DFT results

## BiLi2Na in Fm-3m, No. 225
RPBE results
theoretical band gap: 0.38 eV

## rock-salt sodium iodide, -3% uniaxial strain along [111]
GW (G₀W₀@LDA) results
theoretical band gap: 5.52 eV
observed: unstrained NaI (Fm-3m): band gap = 5.9 eV

## ZnPbO2 in P4mm, -0.8% uniaxial strain along [110]
DFT-LDA results
theoretical band gap: 1.51 eV

## CdGa4O8Zn in C2/m, No. 12
PBE+D3(BJ) results
theoretical band gap: 0.72 eV

## Cd2InAs in P63/mmc, at 2 GPa
DFT (PBE) results
theoretical band gap: 0.00 eV

## As3In5P2 in R3m, No. 160, +1.5% biaxial strain in the (11-20) plane, other dimensions held
PBE+D3(BJ) results
theoretical band gap: 0.00 eV
observed: As3In5P2 (alloy, F-43m): band gap = 0.79 eV (film, 77 K, photoluminescence)

## GeSiO4 in I-4, -3% uniaxial strain along [100], other dimensions held
DFT (PBE) results
theoretical band gap: 4.61 eV

## cubic indium monophosphide in F-43m, No. 216
GW (G₀W₀@PBE) results
theoretical band gap: 1.02 eV
observed: band gap = 1.35 eV (300 K)

## S3SeZn4 in P-43m, No. 215, at 15 GPa
GW (G₀W₀@PBE) results
theoretical band gap: 3.27 eV

## Ba2BiTaO6 in P4/mmm
revPBE results
theoretical band gap: 0.00 eV
observed: Ba2BiTaO6 (R-3): band gap = 3.2 eV (film, 40 nm, optical absorption)

## Hf2S3Se in P3m1, No. 156
HSE06 hybrid DFT results
theoretical band gap: 1.20 eV

## S3SeSnZr in P3m1, No. 156, at 3 GPa
PBE0 results
theoretical band gap: 1.63 eV